LuCo$_{3}$B$_{2}$ (P6/mmm) by GGA-PBEsol -> a-axis length 4.890 Å, unit-cell edge length c 2.980 Å, D$_{calc}$ 10.05 g/cm3, average nearest-neighbour interatomic distance 2.181 Å, average distance from Co to its 4 nearest neighbors 2.052 Å; vs lab value: a = 4.959, c = 3.035 Å (diffraction)
zinc-blende ZnSe (F-43m), (110) surface, 4.1 Å film by LDA+U -> calculated bandgap 2.44 eV; vs lab value: bulk ZnSe (F-43m): band gap = 2.7 eV (bulk)
Li$_{4}$NCl (R-3m), (11-20) surface plane, 3.6 Å film by HSE06@PBE -> calculated bandgap 1.90 eV
LuGaO3 (C2/m), (001) surface, 11.9 Å film by r²SCAN -> specific surface energy 1.76 J m⁻²
CoCuSi2 (Pmn21) by PW91 -> density of states within about 0.2 eV of the Fermi energy 0.394 states/eV per atom
Zn$_{2}$SSe (P3m1), (11-20) surface plane, 4.0 Å film by PBEsol+D3(BJ) (remark: doubtful: it includes the strain energy of another functional's geometry) -> specific surface energy 0.64 J m⁻²
InGaSe2 (Cm) by r2SCAN+rVV10 -> average volume per atom 25.3 Å³ per atom
TaNbN (P4/nmm), (100) surface plane, 7.9 Å film by r²SCAN -> specific surface energy 2.59 J m⁻²
FeNiB2 (Amm2), (010) surface, 5.8 Å film by GGA-PBE -> magnetization M 0.35 μB per atom
Hf$_{4}$ZnSn (C2/m), (010) surface plane, 3.6 Å film by GGA-PBE (remark: doubtful: it includes the strain energy of another functional's geometry) -> specific surface energy 1.69 J m⁻²
GaB2N3 (Imm2), (100) surface, 4.1 Å film by r²SCAN -> average nearest-neighbour interatomic distance 1.554 Å, geometric slab thickness excluding atomic radii 2.895 Å, minimum nearest-neighbour distance 1.445 Å
TaNbO2S2 (Cm), sheet, 1 layer by PBE+D3(BJ) -> density of states within about 0.2 eV of the Fermi energy 0.385 states/eV per atom
rock-salt TlCl (Fm-3m), neutral Cu interstitial, 32-atom cell, Tl-rich by r²SCAN (remark: doubtful) -> ΔE$_{f}$ 2.01 eV
MgZnI4 (P2/m), sheet, 2 layers by rev-vdW-DF2 -> EA 4.45 eV
RuRhAl$_{2}$, (110)-oriented film, about 10 Å thick by GGA-PBEsol -> density of states within about 0.2 eV of the Fermi energy 0.600 states/eV per atom
ZnSnAsSb (R3m), (11-20) surface plane, 4.3 Å film by r²SCAN -> specific surface energy 0.45 J m⁻²
WIrO$_{4}$ (Cmmm) by PET-OMat-S (machine-learned potential) (remark: doubtful: it relaxed to a cell whose proportions differ from the given one's by over 8%) -> average volume per atom 11.5 Å³ per atom
thortveitite (Sc$_{2}$Si$_{2}$O$_{7}$), (110) surface plane, 15.2 Å film by GGA-PBEsol -> specific surface energy 0.97 J m⁻²
CoNiF$_{4}$ (Cmmm), chromium substituting for cobalt, 1 in 4 by DFT-LDA (remark: doubtful: it includes the strain energy of another functional's geometry) -> substitutional energy -2.22 eV
2H-MoTe2 (P63/mmc) by r²SCAN -> CBM effective mass 0.52 m₀
AgLi (R-3m) by GGA-PBEsol -> out-of-plane (c-axis) ρλ product 9.473 10⁻¹⁶ Ω m²
ZrTiSi$_{2}$ (Pmn2$_{1}$), (100) surface plane, 7.5 Å film by GGA-PBE -> WF 3.71 eV
Si$_{7}$Ge (Cm) by PET-OMat-S (machine-learned potential) -> highest zone-center phonon frequency of the computed cell 495.5 1/cm, enthalpy of mixing ΔH$_{mix}$ with respect to pure P63/mmc germanium and P63/mmc silicon 8.747 meV/atom
shandite-type Co$_{3}$Sn$_{2}$S$_{2}$, bismuth substituting for tin (6-fold site), 1 in 8 by GGA-PBE -> total spin moment m$_{s}$ of the cell 5 μ_B, largest single-site spin moment (m$_{max}$) 0.488 μ_B
SiGe$_{5}$N$_{8}$ (Pm), neutral germanium vacancy (site 1 of 5), 28-atom cell by PW91 -> calculated max. energy gap near E$_{F}$ 1.757 eV, calculated E$_{LUMO}$ − E$_{HOMO}$ 0.000 eV
NaLi$_{2}$PS$_{4}$ (I-4), arsenic substituting for sulfur, 1 in 16 by HSE06@PBE (remark: doubtful) -> calculated max. energy gap near E$_{F}$ 1.295 eV
NiAs-type IrSn, (10-10) surface plane, 13.8 Å film by GGA-PBE -> density of states within about 0.2 eV of the Fermi energy 0.451 states/eV per atom
SnSSe (C2/m), two-dimensional structure, 1 layer by PBE+D3(BJ) -> EA 5.28 eV
A15 Mo$_{3}$Si (Pm-3n), neutral silicon vacancy, 32-atom cell, Si-rich by DFT-LDA -> ΔE$_{f}$ 3.69 eV
CdIn (P4/nmm) by PW91 -> density of states within about 0.2 eV of the Fermi energy 0.439 states/eV per atom
W2Ni (I4/mmm), (001) surface, 8.3 Å film by RPBE -> density of states within about 0.2 eV of the Fermi energy 1.061 states/eV per atom
TiAl (P-6m2), (11-20) surface plane, 10.1 Å film by GGA-PBE -> density of states within about 0.2 eV of the Fermi energy 0.850 states/eV per atom